First-principles data

## PbO (plumbous oxide) (P4/nmm, No. 129)
HSE06+SOC results
calculated band gap: 1.89 eV
lab value: band gap 1.9 eV (tetragonal alpha-PbO, optical measurement)

## WMo5C6 (Amm2), -1.5% uniaxial strain along [001], other dimensions held
TPSS results
calculated band gap: 0.00 eV

## W4S7Se (P3m1, No. 156), biaxially strained by +1% in the (0001) plane, cell otherwise fixed
HSE06@PBE results
calculated band gap: 1.21 eV

## LaYO3 (lanthanum yttriate) (P3m1, No. 156), at 5 GPa
DFT (PBEsol) results
calculated band gap: 4.03 eV

## tetragonal NaNbO3 (P4/mbm), +2% biaxial strain in the (110) plane, other dimensions held
DFT (PBE) results
calculated band gap: 1.55 eV
lab value: unstrained NaNbO3 (perovskite, Pbcm): band gap 3.3 eV

## 10H-zinc(II) sulfide
r2SCAN meta-GGA results
calculated band gap: 2.72 eV
lab value: ZnS (β, zincblende, F-43m): band gap 3.84 eV

## WS3 (tungsten(VI) sulfide) (Pm-3m, No. 221), ε_biax = -2.4% in the (111) plane
PBE0 results
calculated band gap: 0.00 eV

## zinc-blende AlP (F-43m)
r²SCAN+D4 results
calculated band gap: 1.91 eV
lab value: band gap 2.45 eV (300 K)

## NbO2 (I41/amd), -0.5% biaxial strain in the (001) plane
RPBE results
calculated band gap: 0.00 eV
lab value: unstrained NbO2 (I41/a): band gap 0.88 eV

## Mg3Sb2 (trimagnesium diantimonide) (Pn-3m, No. 224)
GW (G0W0@PBE) results
calculated band gap: 0.90 eV
lab value: Mg3Sb2 (α, P-3m1): band gap 0.82 eV (298 K)

## cubic mercury(II) telluride (F-43m, No. 216)
r²SCANh results
calculated band gap: 0.00 eV
lab value: band gap 0.0 eV (300 K)

## BaPbZr2O6 (Pmm2)
HSE06 hybrid DFT results
calculated band gap: 4.78 eV